First-principles data

Compound, Space group, System, Method, Remark, Result, measured
SnHfO₄, "Cmmm, #65", -, CHGNet 0.3.0+D3(BJ) (machine-learned potential), -, lowest optical phonon at the zone centre (negative if imaginary) 93.00 cm⁻¹, -
ordered Ge₀.₆₂₅Si₀.₃₇₅, "Pmm2, #25", -, Tersoff (force field), -, volume 21.6 Å³ per atom, -
ZrMo3Fe3Ge6, Cmm2, -, AM05, not the ground state, magnetic moment 0.54 μB per atom, -
ordered Mg₀.₃₇₅Zn₀.₆₂₅O, "P3m1, #156", "+3% uniaxial deformation along [11̄00], cell otherwise fixed", DFT (PBE), -, electron effective mass 0.24 electron masses, -
TaCrN₂, "R3̄m, #166", -, r2SCAN meta-GGA, doubtful: it includes the strain energy of another functional's geometry, formation energy -0.83 eV per atom, -
ordered Sn₀.₂₅Si₀.₂₅Ge₀.₅, "P3m1, #156", "+3% uniaxial deformation along [112̄0], cell otherwise fixed", DFT-LDA, -, mean distance to the nearest neighbour 2.469 Å; shortest distance from Si to its first shell of neighbours 2.412 Å; longest distance from Si to its first shell of neighbours 2.564 Å, -
SnCr₃P, "P4̄2₁m, #113", -, DFT (PBEsol), doubtful, magnetic moment 0.18 μB per atom, -
CoSc₃C₄, "Immm, #71", [100] axis strained uniaxially by -2%, PET-OMat-S (machine-learned potential), -, volume 11.0 Å³ per atom, "unstrained CoSc3C4 (Immm): volume 11.11 Å³/atom (293 K, diffraction)"
Ta₂LuScO₈, "P2, #3", -, SCAN, doubtful: the cell isn't fully relaxed, electron effective mass 1.71 electron masses, -
ReSTe, "P6̄m2, #187", -, PBE+D3(BJ), -, elastic constant C33 69.41 GPa; elastic constant C44 26.75 GPa; Poisson's ratio (Hill average) 0.299, -
10H-ZnS, P63mc, -2% uniaxial strain along [1-100], DFT (PBEsol), -, electron effective mass 0.17 electron masses, unstrained ZnS (phase not stated): electron mass 0.28 m_e (at Γ)
NaLi3H8N4, C2, at 3 GPa, DFT (PBE), -, theoretical band gap 3.11 eV, -
ZrGeO₄ (zirconium germanate), "R3̄m, #166", -, r2SCAN meta-GGA, -, electron effective mass 0.73 electron masses, -
ordered Ga₀.₇₅Al₀.₂₅N, "P3m1, #156", pressurized to 10 GPa, HSE06@PBE, -, theoretical band gap 4.05 eV, "Ga0.75Al0.25N (alloy, P63mc): band gap 3.95 eV (film, 106 nm, 300 K, spectroscopic ellipsometry)"
bcc Fe, Im-3m, -, rev-vdW-DF2, -, elastic constant C12 164.0 GPa; elastic constant C44 114.6 GPa; largest spin moment on one atom 2.114 μB; Poisson's ratio (Hill average) 0.305; longitudinal speed of sound in a polycrystal 6.367 km/s; transverse speed of sound in a polycrystal 3.375 km/s, "C12 135.44 GPa (α, single crystal, 300 K, adiabatic), C44 116.5 GPa (single crystal, 298 K, adiabatic), ordered moment 2.2 μB (bcc, for Fe, 0 K, neutron diffraction), Poisson's ratio 0.29 (Armco iron), longitudinal speed of sound 5940 m/s (298 K), transverse speed of sound 3.23 km/s (polycrystal, 293 K)"
HfZr2TiO8, I-4, "+3% uniaxial strain along [001], other dimensions held", PET-OMat-S (machine-learned potential), -, "energy relative to the unstrained cell 7.703 meV/atom; uniaxial stress, positive in tension 6.827 GPa", -
ordered In₀.₂₅Al₀.₇₅As₀.₇₅Sb₀.₂₅, "Ima2, #46", -, PBE+D3(BJ), without LO-TO splitting, highest zone-center phonon 364 cm⁻¹, -
TiSiO₄ (titanium orthosilicate), "F4̄3m, #216", same cell size and shape as ZrSiO₄, DFT (PBEsol), -, bulk modulus 65 GPa, -
SnO (tin monoxide), -, "two-dimensional (2D) nanosheet, in-plane uniaxial ε = +2%, ⊥ shortest lattice translation", HSE06@PBE, -, ionization energy 6.01 eV, -
rutile WO2, P42/mnm, -, DFT (PBE), without LO-TO splitting, highest zone-center phonon 704 cm⁻¹, -
NiPdSi₂, "Pmn2₁, #31", -, DFT (PBE), -, density of states at the Fermi level 0.295 states/eV per atom, -
ordered In₀.₅Al₀.₅P₀.₅As₀.₅, "R3m, #160", +2.25% [11̄00]/[0001] shear strain, DFT (PBE), -, energy relative to the unstrained cell 1.170 meV/atom; shear stress 0.666 GPa, -
LaHO₂, "P2₁/m, #11", "-4.5% biaxial strain parallel to (001), zero out-of-plane strain", r2SCAN meta-GGA, -, theoretical smallest direct gap 4.811 eV, -
Sn₂CoRu, "P6/mmm, #191", -, MACE-MPA-0 (machine-learned potential), -, bulk modulus 138 GPa, -